14H-SiC: calculated and measured properties

Lattice constant a: calculated: r²SCAN 3.078 Å; GGA-PBEsol 3.081 Å; HSE 3.074 Å; GGA-PBE 3.095 Å | experiment: 3.08 Å (diffraction)
Volume: calculated: r²SCAN 10.33 Å³/atom; WC 10.49 Å³/atom; HSE 10.28 Å³/atom; MACE-MPA-0 (machine-learned potential) 10.56 Å³/atom; MEAM (force field) 10.35 Å³/atom; GGA-PBE 10.5 Å³/atom; EDIP (force field) 10.38 Å³/atom; Vashishta (force field) 10.32 Å³/atom; non-SCC DFTB (tight binding) 10.54 Å³/atom; DFT-LDA 10.07 Å³/atom; PET-OMat-S (machine-learned potential) 10.48 Å³/atom; GFN1-xTB (tight binding) 11.28 Å³/atom; Tersoff (force field) 10.08 Å³/atom; GGA-PBEsol 10.34 Å³/atom | experiment: 10.35 Å³/atom (diffraction)
Lattice constant c: calculated: GGA-PBEsol 35.26 Å; r²SCAN 35.23 Å; GGA-PBE 35.43 Å; HSE 35.18 Å | experiment: 35.277 Å (diffraction)